formula	space group	functional	result	measured
Sr<sub>4</sub>Mg<sub>3</sub>Ag<sub>2</sub>	C2/m, monoclinic	r2SCAN meta-GGA	average Sr Bader charge 1.11 e; average Mg Bader charge 0.12 e; average Ag Bader charge -2.41 e	-
RbBiZnS<sub>3</sub>	P2<sub>1</sub>/m, monoclinic	r²SCAN+rVV10	nearest-neighbour Zn–S distance 2.32 Å; nearest-neighbour Bi–S distance 2.61 Å; nearest-neighbour Rb–S distance 3.33 Å	-
TlTaOBr<sub>4</sub>	C2, monoclinic	r²SCAN+rVV10 shifted to the HSE06 gap	refractive index along the b axis at 589 nm 2.36; refractive index along a* (λ = 589 nm) 2.44; refractive index n<sub>c</sub> at 589 nm 2.69	-
Cu<sub>2</sub>TiS<sub>4</sub>	Imma, orthorhombic	r2SCAN meta-GGA	volume per atom 17.8 Å³ per atom	-
LaY<sub>2</sub>HfN<sub>4</sub>	P2/m, monoclinic	r2SCAN meta-GGA	CIELAB lightness 47; a* -7; color parameter b* -11; CIELAB chroma C* 13	-
PdTi3Te6	R-3	r2SCAN meta-GGA	ρλ product along the least favorable axis 33.3 ×10⁻¹⁶ Ω m²	-
La<sub>4</sub>CoSn<sub>8</sub>	Pmm2, orthorhombic	r2SCAN meta-GGA	Co-site μ<sub>spin</sub> magnitude (incl. SOC) 1.35 μ_B	-
KFeUS<sub>3</sub>	Cmcm, orthorhombic	r2SCAN meta-GGA	zz component of the K electric-field-gradient tensor in its principal axis system -0.66 ×10²¹ V/m²; K-site field-gradient asymmetry parameter 0.28; absolute value of the nuclear quadrupole coupling constant of potassium 0.960 MHz; highest K NQR frequency 0.486 MHz; zz component of the Fe electric-field-gradient tensor in its principal axis system -1.82 ×10²¹ V/m²; Fe-site field-gradient asymmetry parameter 0.96	-
Ta<sub>2</sub>Ni<sub>2</sub>Pt	P4/mbm, tetragonal	r2SCAN meta-GGA	volume per atom 14.2 Å³ per atom	-
Pa2ZnSi3	P-6m2	r2SCAN meta-GGA	mean interband ε″ (800–2500 nm) 40	-
W<sub>3</sub>FeB<sub>4</sub>	Pmm2, orthorhombic	r2SCAN meta-GGA	density of states at the Fermi level with spin-orbit coupling 0.26 per eV per atom; binding energy per atom relative to free atoms (SOC included) 6.83 eV atom⁻¹	-
Cu<sub>2</sub>Al<sub>2</sub>Te<sub>3</sub>Se	C2, monoclinic	r²SCAN+rVV10	hull distance 13 meV/atom; cohesive energy of the solid 3.72 eV atom⁻¹; crystal density 5.23 g/cm^3; E<sub>form</sub> (SOC) -0.461 eV atom⁻¹	-
Sr<sub>3</sub>Zn<sub>2</sub>In<sub>9</sub>	Immm, orthorhombic	r2SCAN meta-GGA	Drude plasma energy ħΩ_p 3.99 eV; Fermi-surface rms average of v<sub>F</sub> 6.68 ×10⁵ m/s; product of resistivity and mean free path 22.1 ×10⁻¹⁶ Ω m²; lowest plasma frequency ω<sub>p</sub> 3.83 eV; highest plasma frequency ω<sub>p</sub> in any direction 4.17 eV; product of resistivity and electron mean free path along the most favourable axis 20.0 ×10⁻¹⁶ Ω m²	-
MgCoCr4O8	I-4m2	r2SCAN meta-GGA	θ<sub>CW</sub> -320 K	-
C<sub>9</sub>H<sub>10</sub>O<sub>4</sub>	P2<sub>1</sub>, monoclinic	r²SCAN+rVV10	volume per atom 9.0 Å³ per atom	volume = 9.75 Å³/atom (298 K, diffraction)
La6Pt2AuN	P21/c	r2SCAN meta-GGA	5d-projected local density of states at the Fermi level per eV per lanthanum atom 0.97; 4f-projected local density of states at the Fermi level per eV per lanthanum atom 0.095; 5d-projected local density of states at the Fermi level per eV per platinum atom 0.14; 5d-projected local density of states at the Fermi level per eV per gold atom 0.062; 2p-projected local density of states at the Fermi level per eV per nitrogen atom 0.10	-
BaLa<sub>2</sub>IrO<sub>6</sub>(O<sub>2</sub>)	P2/m, monoclinic	HSE06 hybrid DFT	computed band-gap energy 2.02 eV	-
Sc<sub>2</sub>SeSBr<sub>2</sub>	Pmm2, orthorhombic	r²SCAN+rVV10 shifted to the HSE06 gap	index of refraction along a at a wavelength of 589 nm 2.55; refractive index along the b axis at 589 nm 2.66; refractive index n<sub>c</sub> at 589 nm 2.36	-
Ba<sub>3</sub>MgSn<sub>2</sub>O<sub>9</sub>	P-3m1, trigonal	r2SCAN meta-GGA	N(E<sub>F</sub>) 0.47 per eV per atom	-
schafarzikite-type MgSb<sub>2</sub>O<sub>4</sub>	-	r2SCAN meta-GGA	ab-plane hole mass 2.4 m_e; m<sub>h</sub>* (∥ c) 1.9 m_e	-
Ni<sub>3</sub>Pd<sub>3</sub>Pt	R-3, rhombohedral	r2SCAN meta-GGA	incompressibility 192 GPa	-
CoGa<sub>2</sub>	Fddd, orthorhombic	r2SCAN meta-GGA	CIELAB lightness 69; a* 1; color parameter b* -4; CIELAB chroma C* 4	-
Ba<sub>3</sub>Ag<sub>2</sub>Ga<sub>9</sub>	Immm, orthorhombic	r2SCAN meta-GGA	shortest Ga–Ga distance 2.67 Å; nearest-neighbour Ag–Ga distance 2.76 Å; nearest-neighbour Ba–Ga distance 3.31 Å	-
Nb<sub>6</sub>VRu<sub>5</sub>	Cmmm, orthorhombic	r2SCAN meta-GGA	volume per atom 15.7 Å³ per atom	-
Pd<sub>5</sub>GaTe	P4/mmm, tetragonal	r2SCAN meta-GGA	average Pd Bader charge -0.19 e; average Ga Bader charge 0.70 e; average Te Bader charge 0.23 e	-
C<sub>14</sub>H<sub>8</sub>O<sub>2</sub>N<sub>2</sub>Br<sub>2</sub>	P-1, triclinic	r²SCAN+rVV10	zz component of the O electric-field-gradient tensor in its principal axis system -17.1 ×10²¹ V/m²; O-site field-gradient asymmetry parameter 0.03; absolute value of the nuclear quadrupole coupling constant of oxygen 10.6 MHz; highest O NQR frequency 3.18 MHz; zz component of the N electric-field-gradient tensor in its principal axis system -7.06 ×10²¹ V/m²; N-site field-gradient asymmetry parameter 0.47	-
TlCuTcBr<sub>6</sub>	P312, trigonal	r²SCAN+rVV10	nearest-neighbour Tc–Br distance 2.52 Å; nearest-neighbour Cu–Br distance 2.62 Å; nearest-neighbour Tl–Br distance 3.21 Å	-
Hf<sub>3</sub>Ti<sub>2</sub>Al	Cmmm, orthorhombic	r2SCAN meta-GGA	d ln M/d ln V 2.38; bulk modulus (K) 104 GPa	-
Y<sub>2</sub>RhIr	Fm-3m, cubic	r2SCAN meta-GGA	average Y Bader charge 1.65 e; average Rh Bader charge -1.35 e; average Ir Bader charge -1.96 e	-
SrYMg<sub>2</sub>Ni<sub>8</sub>	R3m, rhombohedral	r2SCAN meta-GGA	volume per atom 14.4 Å³ per atom	-
Th3PN3	R-3	r2SCAN meta-GGA	n(N 2p) per atom summed over filled states 3.8; N 2p-band center vs. VBM (occupied states) -2.15 eV	-
YFe2Co2	I4/mmm	r2SCAN meta-GGA	average Y Bader charge 1.70 e; average Fe Bader charge -0.02 e; average Co Bader charge -0.83 e	-